| Compound | Space group | experiment | Method | Volume per atom [Å^3/atom] |
|---|---|---|---|---|
| W3Mo | P4/nmm | - | SevenNet-l3i5 (machine-learned potential) | 16.1 |
| Ra2TeH2 | I4/mmm | - | MS2 | 28.7 |
| Ru2LaSiP | Fmm2 | - | MACE-MPA-0 (machine-learned potential) | 17.4 |
| Ge7Sb | R3m | - | DFT (LDA) | 19.7 |
| Ca3SiO | Imma | Ca3SiO (Pnma): volume 20.98 Å³/atom (diffraction) | MS1 | 21.3 |
| RhOsBaP2 | I-4m2 | - | DFT-PBEsol | 19.4 |
| ordered Si0.5Ge0.5 | Cm | - | DFT-PBEsol | 21.4 |
| AlNiNO | P4/nmm | - | DFT-PBEsol | 10.4 |
| PtMoTi3 | Cmcm | - | DFT-PBEsol | 15.2 |
| PdPtCo2 | P4/nmm | - | DFT-PBEsol | 12.8 |
| InZnAg | P3m1 | - | DFT-PBEsol | 18.5 |
| Pt11PdHf2Sc2 | I4/mmm | - | MACE-MPA-0 (machine-learned potential) | 16.3 |